DFT results

With r²SCAN, we obtain for the (110) AlCuPt surface (space group No. 216) (film thickness 6.1 Å) an average DOS within approximately ±0.2 eV of the Fermi level of 0.294 states/eV per atom.

With r²SCAN, we obtain for a P dopant on a Mg site in pyrite-type MgO2 (1 in every 8 substituted) (remark: doubtful: two programs disagree under PBEsol) a substitutional energy of 5.14 eV.

Calculations on the (110) MgScZr2 surface (space group No. 25) (film thickness 5.1 Å) with PBEsol yield an E_vac − E_F of 3.71 eV.

Calculations on the (001) GeNbPt surface (space group No. 62) (film thickness 11.2 Å) with r2SCAN+SOC yield an E_vac − E_F of 4.49 eV.

Calculations on an In dopant on a Ga site (4-fold site) in Au4Ga3GeSr2 (space group No. 21) (1 in every 9 substituted) with PBEsol (remark: doubtful: it relaxed to a cell whose proportions differ from the given one's by over 8%) yield a substitutional energy of 0.20 eV.

With r²SCAN, we obtain for BeMgP4Pb2 (space group No. 82) an isotropic shear modulus μ (Hill approximation) of 33.65 GPa, an E_Hill of 85.47 GPa, an elastic stiffness constant C11 of 88.14 GPa, an elastic stiffness constant C12 of 48.03 GPa, an elastic stiffness constant C13 of 46.45 GPa and an elastic stiffness constant C33 of 99.56 GPa.

With PET-OMat-S (machine-learned potential), we obtain for AgCu2Ni (space group No. 139) a heat of formation of 0.12 eV/atom.

Calculations on La3Sb (space group No. 221) with vdW-DF3-opt1 (remark: doubtful: it includes the strain energy of another functional's geometry) yield a heat of formation of -0.65 eV/atom.

Calculations on LaMg2Pt (space group No. 63) with optB86b-vdW (remark: doubtful: it includes the strain energy of another functional's geometry) yield a heat of formation of -0.71 eV/atom.

With r²SCAN, we obtain for AgGa2Sc2 (space group No. 12) a volume of 19.2 Å3/atom.

Calculations on a Pt dopant on a Fe site (next to 4 Al and 4 Fe) in D03-ordered AlFe3 (doped with 4.17% platinum) with r²SCAN yield a unit cell dimension a of 5.806 Å, an average distance from the impurity site to the 8 nearest atoms of 2.560 Å and a ΔV_atom/V_atom of 1.226 %.

Calculations on the (100) surface of Zr3Ta2C5 (space group C2/m) (4.7 Å film) with TM yield an average DOS within approximately ±0.2 eV of the Fermi level of 0.919 states/eV per atom.

With r²SCAN, we obtain for a Sn dopant on a Bi site (site 2 of 2) in Bi2IrO6 (space group No. 7) (doped with 25% tin) an average DOS within approximately ±0.4 eV of the Fermi level of 0.402 states/eV per atom.

With vdW-DF-cx, we obtain for LiTaRuSi (space group F-43m) a harmonic average of the effective mass of holes over crystal directions of 0.618 mₑ.

Calculations on the (010) surface of Sc6SiTe5 (space group C2/m) (18.3 Å film) with optPBE-vdW yield an E_vac − E_F of 3.61 eV.

Calculations on a (100) surface slab of Ca2InIr2 (~10 Å thick, indexed on the ordered crystal's axes) with LDA yield an average DOS within approximately ±0.2 eV of the Fermi level of 0.491 states/eV per atom.

Calculations on the (110) Heusler CuRh2Sn surface (space group No. 225) (film thickness 8.7 Å) with r2SCAN+SOC (remark: doubtful: it includes the strain energy of another functional's geometry) yield a surface energy σ of 1.71 J/m2.

Calculations on the (110) chalcopyrite CuGaTe2 surface (film thickness 8.5 Å) with HSE06 yield a computed band gap E_g of 1.60 eV. When bulk CuGaTe2 (I-42d) is measured, the band gap is 1.24 eV (at about 300 K).

With r²SCAN, we obtain for an As dopant on a Nb site in Cr3Si-type AlNb3 (1 in every 24 substituted) a substitutional energy of -0.63 eV.

With PBEsol, we obtain for Ag3PTe4 (space group No. 31) (remark: without LO-TO splitting) a top zone-centre optical mode of 323 1/cm.

Calculations on AuNbTa4 (space group No. 38) with SevenNet-l3i5 (machine-learned potential) yield a bulk modulus K of 191 GPa.

With OFR2, we obtain for a C dopant on a N site (site 5 of 5) in HfN5NbZr3 (space group No. 8) (1 in every 15 substituted) (remark: doubtful: it includes the strain energy of another functional's geometry) a substitutional energy of 1.24 eV.

Calculations on the (110) CaIr2Zr surface (space group No. 123) (film thickness 6.8 Å) with LDA (remark: doubtful: it includes the strain energy of another functional's geometry) yield a surface energy σ of 2.04 J/m2.

Calculations on a neutral Sn-site vacancy in zinc blende CSn (space group No. 216) (carbon-rich, 32 atoms/cell) with PET-OMat-S (machine-learned potential) yield an E_form of 7.63 eV.

With PBEsol+SOC, we obtain for a Ge dopant on a Pd site (site 1 of 2) in D022 NbPd3 (space group No. 139) (doped with 16.7% germanium) an average DOS within approximately ±0.4 eV of the Fermi level of 0.631 states/eV per atom.

With r2SCAN+D3(BJ), we obtain for a neutral Se-site vacancy in NbSeSi (space group No. 129) (48-atom supercell, elemental reference states) an E_form of 3.19 eV.

Calculations on a neutral Ba vacancy in BaAlGe (space group P-6m2) (24-atom cell) with PBEsol yield an average DOS within approximately ±0.4 eV of the Fermi level of 0.479 states/eV per atom.

With PBEsol+SOC, we obtain for ZrTaCo2Ni2 (space group Imm2) (remark: doubtful: the average over energy may be far from the value at the Fermi level itself, and can even change the other way) an average DOS within approximately ±0.4 eV of the Fermi level of 1.199 states/eV per atom.

With LDA, we obtain for TaWSe4 (space group Pmma) a computed band gap E_g of 0.00 eV.

With HSE06, we obtain for the (010) Lu2MgO6Ti surface (space group No. 14) (film thickness 5.5 Å) a surface energy σ of 1.33 J/m2.

With LDA, we obtain for L12 TaCo3 (space group Pm-3m) an average DOS within approximately ±0.4 eV of the Fermi level of 1.119 states/eV per atom.

Calculations on a sheet of PtSSe (space group C2/m) (4 layers) with HSE12 yield a computed band gap E_g of 1.28 eV.